DFT results

formula & symmetry & case & functional & remark & result & lab value \\
\hline
HgBa2CoO4 & P4/mmm & - & SevenNet-l3i5 (machine-learned potential) & doubtful: it relaxed to a cell whose proportions differ from the given one's by over 8% & Voigt–Reuss–Hill shear modulus 25.32 GPa; Hill-averaged Young's modulus 66.84 GPa; c$_{11}$ 104.4 GPa; c$_{12}$ 47.92 GPa; c$_{13}$ 40.34 GPa; c$_{33}$ 92.85 GPa & - \\
monoclinic ordered In$_{0.4}$Ga$_{0.4}$Al$_{0.2}$P & Cm & +1% biaxial strain in the (010) plane & GGA-PBEsol & - & volume per atom 22.4 A^3/atom & - \\
rhombohedral Mn$_3$SnN & R$\bar{3}$m & +0.8% biaxial strain in the (0001) plane & GGA-PBE & - & electronic DOS in a window of about ±0.4 eV centered on the Fermi energy 0.674 states/eV per atom; highest spin moment of any atom 2.364 Bohr magnetons; E(ε) − E(0) 1.140 meV per atom; average of the two in-plane principal stresses (tension taken as positive) 1.966 GPa & unstrained Mn3SnN (T1 tetragonal (c/a > 1)): ordered moment = 3.5 μB (for Mn, Mn(III) site, approximate, preliminary data, neutron diffraction) \\
tetragonal Sr$_4$Hf$_3$O$_{10}$ & I4/mmm & on the lattice of Sr4Ti3O10 & GGA-PBEsol & - & calculated minimum direct energy gap 3.854 eV & - \\
Au & Fm-3m & at 4 GPa & GGA-PBE & - & volume per atom 17.4 A^3/atom & Au (Fm-3m) at ambient pressure: volume = 16.88 Å³/atom (293 K, diffraction) \\
cubic PtCu & Pm$\bar{3}$m & - & PET-MAD-S 1.6 (machine-learned potential) & - & volume per atom 13.5 A^3/atom & - \\
rhombohedral GeZrN$_2$ & R$\bar{3}$m & - & optB88-vdW & - & volume per atom 13.3 A^3/atom & - \\
hexagonal TaCo & P$\bar{6}$m2 & - & vdW-DF-C09 & doubtful & net spin moment 0.38 μ_B/atom & - \\
tetragonal Sr$_3$NbHf$_2$O$_9$ & P4/mmm & - & LAK & doubtful & electronic DOS in a window of about ±0.4 eV centered on the Fermi energy 0.159 states/eV per atom & - \\
HfZr2SiO8 & Amm2 & - & MACE-MPA-0 (machine-learned potential) & - & lowest Γ-point phonon frequency excluding acoustic modes (imaginary reported as negative) -60.74 cm-1 & - \\
orthorhombic PbGe$_3$Se$_8$ & Cmmm & - & GGA-PBEsol & - & lowest Γ-point phonon frequency excluding acoustic modes (imaginary reported as negative) -93.28 cm-1 & - \\
InBAsBi & R3m & - & GGA-PBE & - & electronic DOS in a window of about ±0.2 eV centered on the Fermi energy 0.079 states/eV per atom & - \\
monoclinic ordered GaP$_{0.25}$As$_{0.5}$Sb$_{0.25}$ & Pm & - & GGA-PBEsol & - & heat of formation -0.24 eV atom⁻¹ & - \\
antifluorite Li2Te & Fm-3m & at 2 GPa & r²SCAN & - & lattice parameter along the a axis 6.362 Å; density 3.649 g cm⁻³; mean distance to the closest neighbouring atom 2.755 Å; shortest Li–neighbor distance in the first coordination shell 2.755 Å; longest Li–X distance (X = first-shell neighbor) 2.755 Å; relative change in volume ΔV/V$_0$ -6.212 % & Li2Te (fluorite, Fm-3m) at ambient pressure: a = 6.5 Å (X-ray diffraction), density = 3.39 g/cm³ (X-ray) \\
orthorhombic SnSi$_2$ & Imm2 & +3.38% shear strain between [010] and [001] & GGA-PBE & - & E(ε) − E(0) 4.804 meV per atom; shear stress 1.809 GPa & - \\
tetragonal niobium monoarsenide & I4$_1$md & +1.5% uniaxial strain along [100] & GGA-PBE & - & volume per atom 18.0 A^3/atom & unstrained NbAs (I41md): volume = 17.39 Å³/atom (diffraction) \\
tetragonal Fe$_6$PtPd & P4/mmm & - & EAM (force field) & - & volume per atom 12.3 A^3/atom & - \\
NaMnH3 & Pm-3m & +1.5% biaxial strain in the (111) plane, other dimensions held & GGA-PBE & not the ground state; doubtful: it includes the strain energy of another functional's geometry & E(ε) − E(0) -2.605 meV per atom & - \\
orthorhombic NaCuH$_2$S$_2$ & Pccm & -1% biaxial strain in the (010) plane & r²SCAN & doubtful & directionally averaged hole effective mass (harmonic mean) 1.518 m_e & - \\
cubic K$_2$AuInBr$_6$ & Fm$\bar{3}$m & - & PET-OMAD-S (machine-learned potential) & without LO-TO splitting & maximum zone-center phonon frequency (no LO-TO splitting) 173 cm-1 & - \\
tetragonal GdMn$_2$F$_8$ & I$\bar{4}$2m & - & PBE+U & - & highest spin moment of any atom 6.850 Bohr magnetons & - \\
alpha-germanium(II) telluride & - & - & GGA-PBE & without LO-TO splitting & maximum zone-center phonon frequency (no LO-TO splitting) 137 cm-1 & highest zone-centre phonon = 127 cm⁻¹ (rhombohedral ferroelectric, Raman scattering) \\
VWC2 & Pmm2 & -3% biaxial strain in the (001) plane & r²SCAN & - & lattice parameter along the a axis 2.682 Å; cell parameter along the b axis 2.788 Å; unit cell dimension c 5.077 Å; density 11.32 g cm⁻³; mean distance to the closest neighbouring atom 2.116 Å; shortest W–neighbor distance in the first coordination shell 2.146 Å & - \\
BaSrHf2O6 & P4/mmm & +2% biaxial strain in the (001) plane & GW (G0W0 from PBE) & - & calculated energy gap 4.93 eV & - \\
cubic Cs$_2$GeI$_6$ & Fm$\bar{3}$m & -3.6% uniaxial strain along [110], other dimensions held & GGA-PBEsol & - & mean distance to the closest neighbouring atom 3.006 Å; shortest Ge–neighbor distance in the first coordination shell 2.761 Å; longest Ge–X distance (X = first-shell neighbor) 2.768 Å & - \\
trigonal ordered Ge$_{0.625}$Sn$_{0.375}$ & P3m1 & -3% biaxial strain in the (11-20) plane & GGA-PBE & - & lattice parameter along the a axis 4.232 Å; unit cell dimension c 13.73 Å; density 5.473 g cm⁻³; mean distance to the closest neighbouring atom 2.539 Å; shortest Ge–neighbor distance in the first coordination shell 2.445 Å; longest Ge–X distance (X = first-shell neighbor) 2.642 Å & - \\
trigonal MgZn$_5$O$_6$ & P3m1 & +2% biaxial strain in the (0001) plane & GGA-PBE & - & directionally averaged hole effective mass (harmonic mean) 0.579 m_e; E(ε) − E(0) 6.112 meV per atom; average of the two in-plane principal stresses (tension taken as positive) 3.919 GPa & - \\
monoclinic ordered Hf$_{0.25}$Ti$_{0.25}$Zr$_{0.5}$S$_2$ & C2/m & - & GGA-PBE & - & heat of formation -1.47 eV atom⁻¹ & - \\
4H-zinc monosulfide & - & -3% biaxial strain in the (0001) plane & HSE06@PBE & - & calculated energy gap 3.23 eV & unstrained ZnS (4H, P63mc): band gap = 3.85 eV \\
CoFeB & Ima2 & +1.6% biaxial strain in the (001) plane, other dimensions held & MACE-MPA-0 (machine-learned potential) & - & E(ε) − E(0) 7.782 meV per atom; average of the two in-plane principal stresses (tension taken as positive) 8.586 GPa & - \\
orthorhombic Ti$_2$NbVSi$_4$ & Pmmm & -3% biaxial strain in the (001) plane & r²SCAN & - & electronic DOS in a window of about ±0.2 eV centered on the Fermi energy 0.555 states/eV per atom & - \\
rhombohedral LaAlO3 & R-3c & - & r²SCAN & - & electron effective mass m* 0.79 m_e & - \\